Computed values

crystal & symmetry & case & theory & remark & result & expt. \\
\hline
β-MoSi2 & P6222 & - & HSE06 & - & calculated VBM–CBM gap 0.5 eV & - \\
AsNO & I2₁2₁2₁ & constrained to the PNO lattice & revM11 & - & calculated VBM–CBM gap 9.8 eV & - \\
hcp Sr & P63/mmc & - & PBEsol & - & incompressibility 12 GPa & Sr (fcc, Fm-3m): bulk modulus 11.61 GPa (298 K, annealed) \\
Sr₄GeS₅ & I4 & under 2 GPa & TM & - & calculated lowest direct band-gap energy E_dir 2.535 eV & - \\
AgBrCl & P21/m & -1% uniaxial strain along [010] & HSE06+D3(BJ) & - & wavenumber of the lowest-lying optical phonon at the Brillouin zone centre (negative if imaginary) 28.52 cm^-1 & - \\
CsPb₂F₅ & I4/mmm & uniaxial [100] strain of -0.8% & r²SCAN+rVV10+SOC & - & strain energy 0.281 meV/atom; uniaxial stress σ (positive in tension) -0.604 GPa & - \\
LaAg2GaS4 & I-4 & - & HSE06 & - & formation energy -1.0 eV/atom & - \\
Zr₂Ti₃Ir & R3̄m & - & rSCAN & - & electronic density of states near the Fermi level (within about 0.2 eV) 1.117 states/eV per atom & - \\
ruthenium dioxide & P4₂/mnm & (001)-plane biaxial strain: -2.25%, cell clamped out of plane & r²SCAN+SOC & - & calculated VBM–CBM gap 0.0 eV & unstrained RuO2 (P42/mnm): band gap 0 eV (a metal, no gap) \\
Ca₂PdAu & Fm3̄m & - & r2SCAN & - & average volume per atom 23 Å^3/atom & - \\
BaB₂PbO₆ & R3̄ & +1% isotropic strain within the (101̄0) plane & r2SCAN & - & strain energy 1.198 meV/atom; direction-averaged in-plane stress σ_ip (positive for tension) 1.396 GPa & - \\
tetragonal hafnium oxide & - & - & PBEsol & doubtful: two programs disagree under PBEsol & low-frequency dielectric constant 82 & HfO2 (phase not stated): static permittivity 25 (gate dielectric) \\
TaRh2Al & P4/mmm & on the lattice of WRh2Al & r²SCAN+rVV10+SOC & - & electronic density of states near the Fermi level (within about 0.2 eV) 0.435 states/eV per atom; average Fermi velocity 6.705 10⁵ m/s & - \\
FeRh2In & P4/mmm & -4.5% uniaxial strain along [100] & PBEsol & without LO-TO splitting & maximum zone-center phonon frequency (no LO-TO splitting) 234 cm^-1 & - \\
RbScO₂ & R3̄m & - & PBEsol & - & calculated VBM–CBM gap 3.2 eV & - \\
ordered Mg₀.₈Cd₀.₂Te & I4̄m2 & - & PBEsol & - & formation energy -0.7 eV/atom & - \\
Ti₂NiAg & Fm3̄m & - & PET-OMat-S (machine-learned potential) & - & c11 122.5 GPa; c12 126.3 GPa; c44 30.29 GPa & - \\
CsLi₂As & R3̄m & - & PBEsol+D3(BJ) & - & orientationally averaged effective hole mass (harmonic average) 0.336 m₀; Hill-averaged shear modulus G_H 18.11 GPa; Young's modulus E in the Hill approximation 43.37 GPa; c11 75.64 GPa; c12 10.24 GPa & - \\
GaB₂P₂Sb & P3m1 & under 5 GPa & r2SCAN & without LO-TO splitting & maximum zone-center phonon frequency (no LO-TO splitting) 759 cm^-1 & - \\
V₅Cu & Cmmm & - & PET-MAD-S 1.6 (machine-learned potential) & - & Hill-averaged shear modulus G_H 45.05 GPa; Young's modulus E in the Hill approximation 123.7 GPa; polycrystalline Poisson's ratio ν (Hill average) 0.372; speed of sound (longitudinal, polycrystalline) 5.703 km s⁻¹; aggregate shear-wave velocity V_S 2.572 km s⁻¹; Debye temperature from elastic constants 367.9 K & - \\
Hf₂SnS₂Se₄ & P3m1 & -3% isotropic strain within the (0001) plane & optB86b-vdW & - & strain energy 21.35 meV/atom; direction-averaged in-plane stress σ_ip (positive for tension) -4.843 GPa & - \\
CeCoGe₃ & I4mm & uniaxial [100] strain of -0.5% & HSE06 & - & electronic density of states near the Fermi level (within about 0.2 eV) 0.411 states/eV per atom; strain energy 0.039 meV/atom; uniaxial stress σ (positive in tension) -0.422 GPa & - \\
Cd₄Zn₂Se₅Te & P3m1 & under 1 GPa & r2SCAN & without LO-TO splitting & maximum zone-center phonon frequency (no LO-TO splitting) 228 cm^-1 & - \\
PtNO₂F₆ & Cmmm & under 3 GPa & LDA & - & magnetic moment per atom 0.1 Bohr magnetons per atom & - \\
CaNi3Al2 & P6/mmm & - & PBEsol & without LO-TO splitting & maximum zone-center phonon frequency (no LO-TO splitting) 397 cm^-1 & - \\
TiGaSi & Cmcm & +1.6% uniaxial strain along [010] & rVV10 & - & electronic density of states near the Fermi level (within about 0.2 eV) 0.534 states/eV per atom & - \\
NbNS & Immm & - & PBEsol & - & Debye temperature from elastic constants 519.2 K & - \\
ordered LaHg₀.₇₅Zn₀.₂₅ & P4/mmm & under 8 GPa & AM05 & - & electronic density of states near the Fermi level (within about 0.2 eV) 0.897 states/eV per atom & - \\
La6LuScO2 & Fm-3m & - & MACE-MPA-0 (machine-learned potential) & - & average volume per atom 27 Å^3/atom & - \\
La₃Ti₃Al₂C₂ & Fmmm & - & PBEsol & - & aggregate shear-wave velocity V_S 3.063 km s⁻¹; Debye temperature from elastic constants 372.6 K & - \\
ZrNi₂Al & P6₃/mmc & - & r2SCAN & - & electronic density of states near the Fermi level (within about 0.2 eV) 0.668 states/eV per atom & - \\
Hf₂SnS₆ & P3̄m1 & under 1.5 GPa & r²SCAN+D3(BJ)+SOC & - & average volume per atom 22 Å^3/atom & - \\